DFT results

formula; space group; case; theory; remark; result; observed
GaInBP3; P3m1; -; GGA-PBE; -; volume 20 Å³ per atom; -
rock-salt CaSe; Fm-3m; +1.2% biaxial strain in the (001) plane; PBEsol on HSE06 bands + SOC; -; "direction-averaged μ_e at room temperature 68.36 cm2/V·s; mean μ_e in the strained plane at room temperature 70.03 cm2/V·s; μ_e,⊥(300 K) along the strain-plane normal 65.02 cm2/V·s; hole mobility μ_h at room temperature (averaged over directions) 40.12 cm2/V·s; mean in-plane hole mobility at room temperature (plane of strain) 38.93 cm2/V·s; out-of-plane hole mobility at room temperature (normal to the strain plane) 42.52 cm2/V·s"; -
CuBaAs; P-6m2; -; GGA-PBEsol; -; bulk modulus 59 GPa; -
rorisite (CaFCl); P4/nmm; +3% biaxial strain in the (001) plane, other dimensions held; GGA-PBEsol; doubtful; harmonic average of the effective mass of holes over crystal directions 1.620 m₀; -
rock-salt ZnS; Fm-3m; -; GGA-PBE; -; volume 17 Å³ per atom; ZnS (16-layer polytype, P63mc): volume = 19.78 Å³/atom (diffraction)
rutile germania; -; (001) in-plane biaxial strain of -3.6%; GGA-PBEsol; -; lowest q = 0 optical phonon frequency ν_opt (minus sign if imaginary) 131.3 1/cm; -
Al₂InN₃; P3m1; -; LDA; -; volume 12 Å³ per atom; -
L12 scandium trialuminide; Pm-3m; same cell size and shape as ScGa₃; WC; -; DOS near E_F (about ±0.2 eV) 0.316 states/eV per atom; -